DFT results

SnSe2, sheet, +1.5% biaxial strain in its plane by PBE → energy relative to the unstrained structure 4.247 meV per atom, average in-plane stress σ_2D (+ tensile, − compressive) 1.040 N/m
Ag3Fe2VO6 (C2/m) by PBE+U → total magnetic moment per atom 0.00 μB per atom
MgCu5O6 (P3m1) by PBE → density of states within about 0.4 eV of the Fermi energy 0.959 states/eV per atom, DOS spin polarization near E_F -14.46 %, maximum spin magnetic moment on a single atom 0.366 μB
Ti4S7Se (R3m), cell parameters taken from Ge4S7Se by PET-OMAD-S (machine-learned potential) → bulk elastic modulus 45 GPa
InS (Fm-3m) by MACE-MPA-0 (machine-learned potential) → bulk elastic modulus 53 GPa
Ag2CuAl2 (Immm), +0.5% biaxial strain in the (001) plane by r²SCAN → density of states within about 0.2 eV of the Fermi energy 0.286 states/eV per atom
NaYF4 (R-3m) by HSE06@PBE → calculated energy gap 8.83 eV
GeSiO4 (Cmmm), uniaxially strained by +2% along [100] by MACE-MPA-0 (machine-learned potential) → energy relative to the unstrained structure 4.731 meV per atom, uniaxial stress (tension positive) 8.388 GPa
Mn4S2TeSe (P-6m2) by PBEsol (remark: not the ground state) → calculated energy gap 0.00 eV
Sn2SiC (R3m) by MACE-MPA-0 (machine-learned potential) → average volume per atom 21.1 Å³ per atom
3C-SiC by PW91 → calculated minimum direct energy gap 4.549 eV; vs experimental value: smallest direct gap = 6.0 eV (3C, 298 K)
Al4As3Sb (Cm), +3% biaxial strain parallel to (010) by HSE06@PBE → calculated minimum direct energy gap 1.276 eV
Pb3SnZr2O9 (Cmmm), at 12 GPa by PBEsol (remark: doubtful) → average electron effective mass 0.28 m_0
CaCdZn (Ima2), +1.5% biaxial strain parallel to (001) by PBE → density of states within about 0.2 eV of the Fermi energy 0.595 states/eV per atom, energy relative to the unstrained structure 2.328 meV per atom, mean in-plane stress σ_∥ (positive = tensile) 1.144 GPa
A15 V3Ge (Pm-3n) by PBEsol → density of states within about 0.2 eV of the Fermi energy 1.540 states/eV per atom
marcasite-type OsP2, uniaxially strained by -2% along [100] by PBEsol (remark: without LO-TO splitting) → highest Γ-point phonon frequency 542 cm^-1
Al2NP (P3m1), -1% biaxial strain parallel to (0001) by PBEsol → energy relative to the unstrained structure 2.013 meV per atom, mean in-plane stress σ_∥ (positive = tensile) -2.014 GPa
Sc2BAl3N6 (Cm) by optB88-vdW (remark: doubtful: it includes the strain energy of another functional's geometry) → ΔH_f -1.67 eV atom⁻¹
ZnSiO3 (Cm) by HSE03 → calculated energy gap 2.19 eV
NaLiMn2S4 (Pm) by PBEsol → density of states within about 0.2 eV of the Fermi energy 0.544 states/eV per atom, DOS spin polarization near E_F 99.98 %, maximum spin magnetic moment on a single atom 3.711 μB
AuGaSSe (P-6m2), cell parameters taken from InGaSSe by PBE+D3 → density of states within about 0.2 eV of the Fermi energy 0.363 states/eV per atom
Y2ScInN4 (I4/mmm) by PBE → average volume per atom 13.6 Å³ per atom
tetragonal HfO2, uniaxially strained by -1% along [001] by PBEsol → average volume per atom 10.7 Å³ per atom; vs experimental value: unstrained HfO2 (P21/c): volume = 11.53 Å³/atom (diffraction)
Sr2HfZrO6 (P4/m) by MACE-MPA-0+D3(BJ) (machine-learned potential) → C44 91.03 GPa, ν (Hill average) 0.243, longitudinal wave speed c_L in a polycrystal 6.605 km s⁻¹, aggregate shear-wave velocity V_S 3.847 km s⁻¹, elastic-constant Debye temperature T_D 527.9 K